When tetragonal RuCuAl₂ in P4mm is calculated with PBE, the density is 6.698 g/cm³, the mean distance to the nearest neighbour is 2.575 Å, the lattice constant a is 3.057 Å, the lattice constant c is 17.40 Å and the mean distance from the Cu site to its 14 nearest neighbours is 2.786 Å. We ran WC on cubic Cd₂Ge in Fm3̄m and found that its density of states within about 0.2 eV of the Fermi level is 0.255 states/eV per atom and its mean Fermi velocity is 9.309 10⁵ m/s. We ran PBE on rhombohedral InAlGa₂O₆ in R3 (uniaxial ε_[11̄00] = +3%, ε⊥ = 0) and found that its mean electron mass is 0.21 electron masses. When hexagonal Ta₂VP₃ in P6̄ is calculated with vdW-DF-cx, the energy of formation is -0.3 eV per atom. When CsRbAg4I6 in Amm2 (-1.2% uniaxial strain along [010]) is calculated with PBEsol, the mean electron mass is 0.25 electron masses. Experiment gives K (Im-3m) a bulk modulus of 3.1 GPa (293 K). When cubic potassium in Im3̄m is calculated with rev-vdW-DF2, the bulk modulus is 5 GPa. We ran HSE06@PBE on a 2D form of MoSeTe (remark: doubtful) and found that its ionization potential is 5.6 eV. When tetragonal Fe₂CoPd in P4/mmm is calculated with LDA (remark: doubtful), the mean Fermi velocity is 3.426 10⁵ m/s. We ran PBE+D3(BJ) on trigonal ZrMo₂ReS₈ in P3m1 (+1.2% equibiaxial strain in (0001)) and found that its energy relative to the unstrained cell is 3.380 meV/atom and its mean in-plane stress, positive in tension is 2.784 GPa. When hexagonal InGa₂P₃ in P6₃mc is calculated with r2SCAN, the computed smallest direct gap is 1.291 eV. We ran LDA on ZrGe4SiN8 in R3m (remark: doubtful: it includes the strain energy of another functional's geometry) and found that its energy of formation is -0.6 eV per atom. When orthorhombic ScVPt₂ in Amm2 is calculated with AM05, the density of states within about 0.2 eV of the Fermi level is 0.832 states/eV per atom and the mean Fermi velocity is 2.540 10⁵ m/s. When orthorhombic CoNi₃Si₈ in Cmmm (+1.5% [010] uniaxial strain) is calculated with LDA, the density of states within about 0.4 eV of the Fermi level is 0.206 states/eV per atom. We ran PET-MAD-S 1.6 (machine-learned potential) on monoclinic ordered Ta₀.₅Nb₀.₅Si₂ in P2 and found that its shear modulus (Hill average) is 140.4 GPa and its Young's modulus (Hill average) is 326.7 GPa. When TiNbO4 in Cmmm (-3% biaxial strain in the (100) plane) is calculated with PBEsol, the lattice constant a is 6.697 Å, the lattice constant b is 6.557 Å, the lattice constant c is 2.865 Å, the density is 5.405 g/cm³, the mean distance to the nearest neighbour is 1.935 Å and the shortest distance from Ti to its first shell of neighbours is 1.900 Å. We ran HSE06@PBE on monoclinic Ge₂SiN₄ in Pm ([001], [010] shear strain component = +1.2%) and found that its computed smallest direct gap is 4.393 eV. When HfSnO4 in Cmmm (+0.8% biaxial strain in the (010) plane) is calculated with revPBE, the computed smallest direct gap is 2.345 eV. In the lab, unstrained GaP (F-43m) shows a highest zone-centre phonon of 364.8 cm⁻¹ (far-infrared ellipsometry). When zinc blende gallium phosphide in F4̄3m (-2% [110] uniaxial strain) is calculated with LDA (remark: without LO-TO splitting), the top optical phonon is 376 cm⁻¹. We ran r2SCAN on monoclinic Sr₄RhTaO₈ in C2/m (remark: doubtful) and found that its mean electron mass is 0.38 electron masses. When orthorhombic Ge₂Si in Imma ([001], [100] shear strain component = +0.75%) is calculated with PBEsol, the computed band gap is 0.3 eV. When Fe2PtPd in Cmmm (at 2 GPa) is calculated with LDA (VWN), the net moment is 1.6 μB per atom. When hexagonal ordered FeSe₀.₅Te₀.₅ in P6̄m2 (+3% [11̄00] uniaxial strain) is calculated with r2SCAN, the net moment is 1.2 μB per atom. When SnSi11 in C222 is calculated with PET-OMat-S (machine-learned potential), the shear modulus (Hill average) is 29.31 GPa, the Young's modulus (Hill average) is 79.34 GPa, the Poisson's ratio (Hill average) is 0.353, the longitudinal speed of sound in a polycrystal is 6.002 km/s, the transverse speed of sound in a polycrystal is 2.857 km/s and the elastic Debye temperature is 376.0 K. When orthorhombic RuCoNiGe₆ in Imm2 (at the lattice parameters of RuCoNiSi₆) is calculated with PBEsol, the mean distance to the nearest neighbour is 2.324 Å and the mean distance from the Ge site to its first shell of neighbours is 2.558 Å. When monoclinic ordered Zr₀.₂₅Hf₀.₇₅Si in Pm (-1.2% equibiaxial strain in (001)) is calculated with PBEsol, the density of states within about 0.2 eV of the Fermi level is 0.237 states/eV per atom. Experiment gives unstrained HfO2 (phase not stated) a density of 10.2 g/cm³. When t-hafnium oxide (+0.5% [001] uniaxial strain) is calculated with PBE, the lattice constant a is 3.587 Å, the lattice constant c is 5.255 Å, the density is 10.34 g/cm³, the mean distance to the nearest neighbour is 2.062 Å, the shortest distance from O to its first shell of neighbours is 2.062 Å and the longest distance from O to its first shell of neighbours is 2.062 Å. When ScGaN2 in P3m1 is calculated with PBEsol, the computed band gap is 2.2 eV. When orthorhombic ordered Si₀.₁₂₅Ge₀.₈₇₅ in Pmm2 ([100], [010] shear strain component = +0.75%) is calculated with LDA, the computed smallest direct gap is 0.587 eV. We ran PBEsol on trigonal Ti₃Ta₂Nb₃C₄ in P3m1 and found that its density of states within about 0.4 eV of the Fermi level is 0.701 states/eV per atom. When rhombohedral La₂Ag₄ZnGa in R3̄m is calculated with r2SCAN, the density of states within about 0.2 eV of the Fermi level is 0.491 states/eV per atom. When monoclinic In₂AlP₂As in Cm (-1% [010] uniaxial strain) is calculated with PBEsol (remark: doubtful), the static permittivity is 14. We ran r2SCAN on trigonal CuZn₂O₃ in P3m1 and found that its density of states within about 0.2 eV of the Fermi level is 0.486 states/eV per atom.